Computed values

crystal & symmetry & system & expt. & theory & remark & result \\
\hline
InRh$_3$ & I4/mmm & - & - & N12 & - & mean density of states in a window of roughly ±0.4 eV centred on E$_F$ 1.080 states/eV per atom \\
Bi$_2$CoTi$_4$(1 0 1) & I4/mcm & 10.9 Å thick film & - & HSE06 hybrid DFT & - & workfunction 3.8 eV \\
AuPd$_2$Ba(11$\bar{2}$0) & R$\bar{3}$m & 4.6 Å thick film & - & DFT (PBEsol) & - & E$_{surf}$ 1.1 J/m^2 \\
Pd$_6$Sc$_3$InLuY & Imm2 & - & - & optPBE-vdW & - & mean density of states in a window of roughly ±0.4 eV centred on E$_F$ 0.618 states/eV per atom; mixing enthalpy with respect to Immm YLu$_2$Sc$_3$Pd$_6$ and Immm YIn$_2$Sc$_3$Pd$_6$ 6.414 meV atom⁻¹ \\
MoAlB4 & Immm & - & - & DFT (PBEsol) & - & mean density of states in a window of roughly ±0.4 eV centred on E$_F$ 0.285 states/eV per atom \\
CsNiC2N2Br & I4/mmm & - & - & r2SCAN meta-GGA & - & largest local spin magnetic moment μ$_{spin}$ 1.626 μB \\
TiNb$_5$C$_6$(0 1 0) & C2/m & 14.1 Å thick film & - & BEEF-vdW & - & workfunction 4.0 eV \\
Hg$_4$TeSO$_8$ & P2 & - & - & rev-vdW-DF2 & - & ΔE$_f$ -0.8 eV/atom \\
AgFrF$_5$(1 0 0) & C2/m & 4.4 Å thick film & - & HSE06 hybrid DFT & doubtful: it includes the strain energy of another functional's geometry & E$_{surf}$ 0.1 J/m^2 \\
CuSc$_2$Y(1 1 0) & Cmcm & 8.5 Å thick film & - & mBEEF & - & workfunction 3.4 eV \\
ZnCdSn2Sb4 & I-4 & - & - & PBE0 & - & calculated bandgap energy 0.9 eV \\
CaAg4ZnGa2 & R-3m & - & - & HSE06 hybrid DFT & doubtful: it includes the strain energy of another functional's geometry & ΔE$_f$ -0.1 eV/atom \\
IrGe$_2$ & C2/m & neutral Ge vacancy (4-fold site), 36-site supercell, μ_Ge at the Ge-rich limit & - & HSE06 hybrid DFT & doubtful: it includes the strain energy of another functional's geometry & defect formation energy 2.2 eV \\
BeNaP & P$\bar{6}$m2 & - & - & DFT-LDA & - & m$_e$* 0.38 m_e \\
kesterite-type SnCu$_2$MgSe$_4$ & - & S-on-Se substitution, substitution level 1/16 & - & r2SCAN meta-GGA & - & unit-cell parameter a 5.740 Å; c-axis length 11.55 Å; average bond length at the dopant site (4 nearest neighbors) 2.379 Å; relative change in volume per atom -0.932 % \\
NiPtFe$_2$ & I4/mmm & neutral Pt vacancy, 32-atom simulation cell & - & HSE06 hybrid DFT & - & mean density of states in a window of roughly ±0.4 eV centred on E$_F$ 0.391 states/eV per atom; near-E$_F$ spin polarization -52.09 %; largest local spin magnetic moment μ$_{spin}$ 3.357 μB \\
GaInSe$_2$ & Pmma & freestanding sheet, 2 ML & - & r²SCAN+D3(BJ) & - & m$_e$* 0.17 m_e \\
Sb2Se3 & - & sheet & - & HSE06 hybrid DFT & - & conduction band minimum below the vacuum level 3.7 eV \\
Cu$_2$RuTa & I4/mmm & - & - & HSE06 hybrid DFT & - & mean density of states in a window of roughly ±0.4 eV centred on E$_F$ 0.288 states/eV per atom \\
AgBS$_2$ & R3c & - & - & DFT (PBEsol) & - & bulk modulus B 33 GPa \\
Pb$_4$SSe$_3$ & Imm2 & Sb-on-Pb substitution (site 2 of 3), substitution level 1/16 & - & optB88-vdW & doubtful: it includes the strain energy of another functional's geometry & substitutional energy 1.3 eV \\
GdOCl & P4/nmm & (100) surface, 9.7 Å film & - & HSE06 hybrid DFT & - & magnetic moment per atom 2.3 μB/atom \\
WCaO$_4$ & I4$_1$/a & Fe-on-W substitution, dopant: Fe, 12.5% & - & BLYP & - & calculated largest energy gap near the Fermi level 1.092 eV; calculated electronic gap between occupied and empty levels 1.092 eV \\
BiAuCaSe$_3$(0 1 0) & P2$_1$/m & 4.0 Å thick film & - & DFT (PBEsol) & - & E$_{surf}$ 0.4 J/m^2 \\
Zr$_2$N$_2$Te & P6$_3$/mmc & Bi-on-Te substitution, substitution level 1/6 & - & r2SCAN meta-GGA & - & unit-cell parameter a 3.691 Å; c-axis length 14.29 Å; average bond length at the dopant site (18 nearest neighbors) 3.438 Å; relative change in volume per atom 0.660 % \\
Zn$_2$Hg$_3$Te$_5$ & I$\bar{4}$m2 & - & - & DFT (PBEsol) & - & ΔE$_f$ -0.2 eV/atom \\
AlFeMn$_2$ & Fm$\bar{3}$m & - & - & mBEEF & not the ground state & mean density of states in a window of roughly ±0.4 eV centred on E$_F$ 0.638 states/eV per atom; near-E$_F$ spin polarization 35.15 %; largest local spin magnetic moment μ$_{spin}$ 3.192 μB \\
HgBr2 & P-3m1 & - & HgBr2 (Cmc21): volume = 32.73 Å³/atom (diffraction) & HSE06+D3 & - & volume per atom 31 Å3/atom \\
AuPtMg$_2$Ba & I4mm & - & - & PET-MAD-S 1.6 (machine-learned potential) & - & VRH shear modulus G 23.13 GPa; Young's modulus (Voigt–Reuss–Hill average) 61.07 GPa; c$_{11}$ 83.33 GPa; c$_{12}$ 36.02 GPa; c$_{13}$ 47.49 GPa; c$_{33}$ 81.86 GPa \\
SnPb$_4$S$_5$(0 1 0) & C2/m & 4.1 Å thick film & - & r²SCAN+rVV10 & - & E$_{surf}$ 0.3 J/m^2 \\
TiAg & - & (101) film, about 14 Å thick, with Cd for the outermost Ag & - & BLYP & - & workfunction 3.3 eV \\
Pt$_3$V$_2$S$_3$Se$_7$ & - & freestanding sheet & - & HSEsol & doubtful & conduction band minimum below the vacuum level 5.0 eV \\